DFT results

[DFT-PBE] Hg2CrO4 in I4/mmm: heat of formation = -0.75 eV atom⁻¹
[MACE-MPA-0 (machine-learned potential)] Fe4Co3Pt in Cmmm: heat of formation = -0.06 eV atom⁻¹
[DFT-r2SCAN] BiF3 in Fm-3m: heat of formation = -2.41 eV atom⁻¹ [experiment: formation enthalpy = -904 kJ/mol, or -2.34 eV/atom (cubic)]
[DFT-r2SCAN] AlInGa6Sb8 in F-43m: heat of formation = -0.22 eV atom⁻¹
[optB88-vdW] NiCu in P4/nmm (remark: doubtful: it includes the strain energy of another functional's geometry): heat of formation = 0.02 eV atom⁻¹
[DFT-PBEsol] Fe3Co8Pd in P2/m: heat of formation = 0.04 eV atom⁻¹
[DFT-PBE] Sr2TiSnO6 in Fm-3m (remark: doubtful: it includes the strain energy of another functional's geometry): heat of formation = -2.67 eV atom⁻¹
[DFT-PBE] wurtzite CdSe: heat of formation = -0.62 eV atom⁻¹ [experiment: formation enthalpy = -140 kJ/mol (298 K, thermochemical tables)]
[PBE+D3(BJ)] PtSSe in P3m1, P3m1 ordered phase, 38% dissimilar pairs: heat of formation = -0.39 eV atom⁻¹
[DFT-PBE] Ta2O5 in Pmm2 (remark: doubtful: it includes the strain energy of another functional's geometry): heat of formation = -2.77 eV atom⁻¹ [experiment: Ta2O5 (phase not stated): formation enthalpy = -489 kcal/mol (298 K)]
[vdW-DF-cx] BaSrHf2O6 in Amm2: heat of formation = -3.75 eV atom⁻¹
[DFT-PBE] CsLiMoO4 in Cm: heat of formation = -2.13 eV atom⁻¹
[DFT-PBEsol] TiNiSi4 in P4/mmm: heat of formation = -0.45 eV atom⁻¹
[DFT (LDA)] InGaAsSb in Pmm2 (remark: doubtful: it includes the strain energy of another functional's geometry): heat of formation = -0.15 eV atom⁻¹
[DFT-PBEsol] HfVCSi in R3m: heat of formation = -0.55 eV atom⁻¹
[DFT-PBE] Sc2PbSnO6 in Pmm2 (remark: doubtful: it includes the strain energy of another functional's geometry): heat of formation = -1.98 eV atom⁻¹
[DFT-PBE] TaSbO5 in I4mm (remark: doubtful: it includes the strain energy of another functional's geometry): heat of formation = -1.83 eV atom⁻¹
[SevenNet-0 (machine-learned potential)] α-quartz SiO2 in P3_121: heat of formation = -2.84 eV atom⁻¹ [experiment: formation enthalpy = -911 kJ/mol (α-quartz, 298 K)]
[PET-OMAD-S (machine-learned potential)] Nb3Ge in Pm-3m: heat of formation = -0.22 eV atom⁻¹
[DFT-PBE] IrCuAl in Fmmm: heat of formation = -0.08 eV atom⁻¹
[DFT (LDA)] ZrMoN2 in P-3m1: heat of formation = -1.48 eV atom⁻¹
[optB88-vdW] Al3B5N8 in Pmm2 (remark: doubtful: it includes the strain energy of another functional's geometry): heat of formation = -1.05 eV atom⁻¹
[r2SCAN+SOC] Zn6GaSb in P-6m2 (remark: doubtful: it includes the strain energy of another functional's geometry): heat of formation = 0.19 eV atom⁻¹
[SCAN] CaRhO2S in P4/mmm (remark: doubtful: it includes the strain energy of another functional's geometry): heat of formation = -1.29 eV atom⁻¹